Simulation summary

With HSE06, we obtain for SrTh2GeSe3 (space group Cc) a calculated band gap of 0.8 eV.
Calculations on KCuNiF6 (space group R-3m) with r2SCAN+U yield a formation energy of -2.2 eV/atom.
With r2SCAN, we obtain for vanadium(III) iodide (VI3) (space group R-3) a volume of 38 Å³/atom.
Calculations on AlB2-type scandium diboride with r2SCAN yield a density of 3.67 g/cm³, a cohesive energy of 6.37 eV/atom and a states at Fermi level of 0.28 per eV per atom. Measurements on it find a density of 3.67 g/cm³ (hexagonal, theoretical density).
Calculations on AgBiSn2Se4 (space group C2/m) with HSEsol yield a formation energy of -0.3 eV/atom.
With evGW0 from r2SCAN, we obtain for sodium sulfhydrate (NaSH) (space group R3m) a least direct gap by evGW0 of 6.12 eV.
Calculations on Ce3Np2O10 (space group R-3m) with r2SCAN, from the elastic constants yield a longitudinal sound speed of a polycrystal of 5.84 km/s, a shear sound speed of a polycrystal of 2.91 km/s and a Debye temperature from the elastic constants of 400 K.
Calculations on BaCuF4 (space group I4/mcm) with r2SCAN+rVV10 yield a density of 4.76 g/cm³, an energy above competing phases of 37 meV/atom and a cohesive energy of 4.69 eV/atom.
With vdW-DF3-opt2, we obtain for TlOBr (space group Pmmn) an exfoliation energy of 14.1 meV/Å².
Calculations on ferric orthophosphate (FePO4) (space group I-4) with r2SCAN+U yield a largest atomic moment of 3.86 μB, a magnetisation of 0.00 T and a lead of parallel spins over the best other order of -15 meV per magnetic atom. Experiment gives FePO4 (Pnma) an ordered moment of 4.15 μB (for Fe, at 2 K, by neutron diffraction, on a powder).
With r2SCAN, we obtain for Cr3CoB2 (space group Fmm2) a net magnetic moment of 0.0 μB/atom.
With r2SCAN, we obtain for La2TiN3H (space group Immm) a density of 6.37 g/cm³, an energy above competing phases of -14 meV/atom and a cohesive energy of 5.65 eV/atom.
With PBE, we obtain for VCoB3 (space group Cmcm) a volume of 8 Å³/atom. When it is measured, the volume is 7.95 Å³/atom (diffraction).
Calculations on Cs2LiAuCl6 (space group C2/m) with r2SCAN+rVV10 yield a formation energy of -1.6 eV/atom.
Calculations on HTB-FeF3 (space group Cmcm) with r2SCAN+U yield a formation energy of -2.6 eV/atom. In the lab, FeF3 (trigonal, R-3c) shows a formation enthalpy of -1042 kJ/mol.
Calculations on perovskite cupric selenite with r2SCAN+rVV10 yield a calculated least direct gap of 1.27 eV.